DFT results

| Compound | Space group | Case | Functional | Result | measured |
|---|---|---|---|---|---|
| cadmium dichloride | R$\bar{3}$m | - | PBE+D3(BJ) | second-order elastic constant C$_{33}$ 22.98 GPa; second-order elastic constant C$_{44}$ 6.22 GPa; Poisson's ratio (Hill) 0.297 | - |
| ZrNbB$_4$ | P6/mmm | - | DFT-PBEsol | second-order elastic constant C$_{33}$ 472.1 GPa; second-order elastic constant C$_{44}$ 260.2 GPa; Poisson's ratio (Hill) 0.167; polycrystalline longitudinal elastic wave velocity v$_l$ 9.464 km/s; transverse elastic wave velocity in the polycrystal 5.985 km/s; elastic-constant Debye temperature T$_D$ 923.9 K | - |
| bct carbon | I4/mmm | - | DFT-r2SCAN | second-order elastic constant C$_{33}$ 1258 GPa; second-order elastic constant C$_{44}$ 474.8 GPa; Poisson's ratio (Hill) 0.109; calculated Vickers hardness (empirical relation) 67.18 GPa; polycrystalline longitudinal elastic wave velocity v$_l$ 17.38 km/s; transverse elastic wave velocity in the polycrystal 11.51 km/s | C (cubic, Fd-3m): transverse speed of sound 12.31 km/s (298 K, quasi-isotropic); C (diamond, Fd-3m): Poisson's ratio 0.069 (CVD diamond), Vickers hardness 10000 kgf/mm² (CVD diamond), longitudinal speed of sound 18000 m/s (average value) |
| GaH$_2$F | P4/mmm | - | DFT-PBE | second-order elastic constant C$_{33}$ 268.8 GPa; second-order elastic constant C$_{44}$ 22.74 GPa; Poisson's ratio (Hill) 0.241; polycrystalline longitudinal elastic wave velocity v$_l$ 6.140 km/s; transverse elastic wave velocity in the polycrystal 3.585 km/s; elastic-constant Debye temperature T$_D$ 520.5 K | - |
| Sc$_2$AlN$_3$ | P$\bar{3}$m1 | - | optB86b-vdW | second-order elastic constant C$_{33}$ 478.1 GPa; second-order elastic constant C$_{44}$ 145.5 GPa; Poisson's ratio (Hill) 0.215; polycrystalline longitudinal elastic wave velocity v$_l$ 10.04 km/s; transverse elastic wave velocity in the polycrystal 6.043 km/s; elastic-constant Debye temperature T$_D$ 912.8 K | - |
| hexagonal cadmium monosulfide | - | - | DFT-PBEsol | second-order elastic constant C$_{33}$ 95.26 GPa; second-order elastic constant C$_{44}$ 14.92 GPa; Poisson's ratio (Hill) 0.374; polycrystalline longitudinal elastic wave velocity v$_l$ 4.200 km/s; transverse elastic wave velocity in the polycrystal 1.886 km/s; elastic-constant Debye temperature T$_D$ 217.1 K | C33 91.83 GPa (wurtzite, single crystal, 300 K, adiabatic), C44 15 GPa (hexagonal, class 6mm), Poisson's ratio 0.38, longitudinal speed of sound 4500 m/s (hexagonal, point group 6mm, single crystal, extensional mode), transverse speed of sound 1800 m/s, or 1.8 km/s (hexagonal, point group 6mm, single crystal, shear mode), Debye temperature 216 K (calorimetric, low-temperature limit, T = 0; Mn impurity present) |
| InPO4 | P3121 | - | DFT-PBEsol | second-order elastic constant C$_{33}$ 63.00 GPa; second-order elastic constant C$_{44}$ 10.41 GPa; Poisson's ratio (Hill) 0.269; polycrystalline longitudinal elastic wave velocity v$_l$ 2.802 km/s; transverse elastic wave velocity in the polycrystal 1.575 km/s; elastic-constant Debye temperature T$_D$ 216.2 K | - |
| WCrO$_6$ | P4/mmm | - | revPBE | second-order elastic constant C$_{33}$ 522.1 GPa; second-order elastic constant C$_{44}$ 66.71 GPa; Poisson's ratio (Hill) 0.274; polycrystalline longitudinal elastic wave velocity v$_l$ 8.312 km/s; transverse elastic wave velocity in the polycrystal 4.637 km/s; elastic-constant Debye temperature T$_D$ 650.5 K | - |
| Ga$_3$Al$_3$As$_5$Sb | P3m1 | - | DFT-r2SCAN | second-order elastic constant C$_{33}$ 145.9 GPa; second-order elastic constant C$_{44}$ 38.52 GPa; Poisson's ratio (Hill) 0.242; calculated Vickers hardness (empirical relation) 6.598 GPa; polycrystalline longitudinal elastic wave velocity v$_l$ 5.298 km/s; transverse elastic wave velocity in the polycrystal 3.090 km/s | - |
| hexagonal close-packed technetium | - | - | DFT-PBE | second-order elastic constant C$_{33}$ 541.3 GPa; second-order elastic constant C$_{44}$ 135.4 GPa; unscreened plasma energy averaged over polarisation directions 8.078 eV; basal-plane Drude plasma energy ħω_p 7.490 eV; free-carrier plasma energy in the c direction 9.141 eV; direction-averaged ρλ 4.912 10⁻¹⁶ Ω m² | - |
| WZ aluminium arsenide | - | - | DFT-PBE | second-order elastic constant C$_{33}$ 141.6 GPa; second-order elastic constant C$_{44}$ 32.45 GPa; Poisson's ratio (Hill) 0.254; calculated Vickers hardness (empirical relation) 5.932 GPa; polycrystalline longitudinal elastic wave velocity v$_l$ 5.763 km/s; transverse elastic wave velocity in the polycrystal 3.310 km/s | AlAs (F-43m): Poisson's ratio 0.27, Knoop hardness 5 GPa, longitudinal speed of sound 5.7 km/s (approximate, derived from GaAs/AlAs superlattice line frequencies with elastic model, along growth axis, Raman folded acoustic phonons) |
| Be$_3$CdO$_4$ | I$\bar{4}$2m | constrained to the Be$_3$ZnO$_4$ lattice | r2SCAN+rVV10 | second-order elastic constant C$_{33}$ 305.0 GPa; second-order elastic constant C$_{44}$ 95.00 GPa; Poisson's ratio (Hill) 0.361; polycrystalline longitudinal elastic wave velocity v$_l$ 8.412 km/s; transverse elastic wave velocity in the polycrystal 3.923 km/s; elastic-constant Debye temperature T$_D$ 660.9 K | - |